Simulation summary

crystal  space group  system  method  remark  result  lab value
MoTaN  P4/nmm  -  DFT-r2SCAN  -  density 12.72 g/cm³; mean distance to the nearest neighbour 2.164 Å; lattice constant a 3.064 Å; lattice constant c 8.089 Å; mean distance from the Mo site to its 5 nearest neighbours 2.201 Å  a = 3.081, c = 7.8 Å (Z phase, filled θ-CuTi type)
Ba$_{3}$Sc$_{2}$ZrS$_{9}$  P-3m1  -  MS-PBEl  -  density of states within about 0.4 eV of the Fermi level 0.560 states/eV per atom  -
ordered Sr$_{0.5}$Ca$_{0.5}$I$_{2}$  Cmmm  -  G0W0+BSE  -  binding energy of the lowest direct exciton 0.632 eV; refractive index at 589 nm with excitons 1.901  -
spinel Zr$_{3}$N$_{4}$  -  -  DFT-r2SCAN  doubtful  mean lattice thermal conductivity at 300 K 9.508 W/(m K); mean lattice thermal conductivity at 300 K with a single isotope of each element 9.605 W/(m K)  -
Mg2HfZrRh4  P4/mmm  -  HSEsol+SOC  -  density of states within about 0.2 eV of the Fermi level 0.162 states/eV per atom  -
ZrRu2Si  Fm-3m  at 1.5 GPa  PET-MAD-S 1.6 (machine-learned potential)  -  mean lattice thermal conductivity at 300 K 21.47 W/(m K); mean lattice thermal conductivity at 300 K with a single isotope of each element 24.27 W/(m K)  -
Ag$_{2}$HgGeSe$_{3}$Te  Cm  -  DFT-PBEsol  without LO-TO splitting  highest zone-center phonon frequency 255 cm-1  -
Al$_{3}$PAs$_{2}$  P6$_{3}$mc  uniaxial strain ∥ [1-100]: -2%  DFT-r2SCAN  -  mean transverse strain 0.488 %  -
Ta$_{2}$Pd  I4/mcm  at the lattice parameters of Ta$_{2}$Ni  DFT-PBEsol  -  calculated band gap 0.00 eV  -
V$_{5}$Cr  P4/mmm  -  r2SCAN+rVV10  -  density of states within about 0.2 eV of the Fermi level 1.451 states/eV per atom  -
Ca$_{4}$La$_{2}$AlInO$_{2}$  I4/mmm  -  AM05  -  volume 23.4 Å³/atom  -
LaAlSi  P-6m2  -  MACE-MPA-0 (machine-learned potential)  -  formation energy -0.69 eV/atom  -
ordered AlP$_{0.6}$As$_{0.4}$  R3m  -  DFT (LDA)  -  volume 20.9 Å³/atom  -
Ca$_{2}$InSbO$_{6}$  C2/m  +0.8% isotropic strain within the (100) plane  DFT (LDA)  -  calculated band gap 2.15 eV  unstrained Ca2InSbO6 (P21/c): band gap = 4.5 eV (powder, diffuse reflectance)
Ta$_{4}$Zr$_{3}$TiSi$_{4}$  C2/m  -  DFT-PBEsol  -  volume 16.7 Å³/atom  -
Ag$_{3}$AuTeSe  R3  -0.8% isotropic strain within the (0001) plane  DFT-r2SCAN  -  lowest optical phonon at the zone centre (negative if imaginary) 44.73 cm⁻¹  -
ZrNbGa$_{4}$  F-43m  -  DFT-HSE06  -  density of states within about 0.4 eV of the Fermi level 0.319 states/eV per atom; highest zone-centre vibration of the computed cell 321.9 cm⁻¹  -
CuRh3  I4/mmm  -  DFT-HSE06  -  calculated band gap 0.00 eV  -
Sc$_{3}$Cu$_{2}$Zn  P4/mmm  -  DFT (LDA)  -  volume 16.1 Å³/atom  -
KIrS$_{2}$  R3m  uniaxial strain ∥ [0001]: +3%  SOGGA11-X  -  volume 20.7 Å³/atom  -
Ti  Fddd  -  DFT-HSE06  -  volume 17.2 Å³/atom  Ti (P63/mmc): volume = 17.64 Å³/atom (diffraction)
Pd$_{3}$FeZn$_{2}$  P4/mmm  -  HSEsol  doubtful: the run may have ended in a false, metastable or unconverged electronic or spin state  lowest optical phonon at the zone centre (negative if imaginary) -157.2 cm⁻¹  -
YSi  Cmcm  at the lattice parameters of LuSi  PET-MAD-S 1.6 (machine-learned potential)  -  lowest optical phonon at the zone centre (negative if imaginary) 160.7 cm⁻¹  -
Rb$_{2}$AuBr  R-3m  -  DFT-PBEsol  without LO-TO splitting  highest zone-center phonon frequency 90 cm-1  -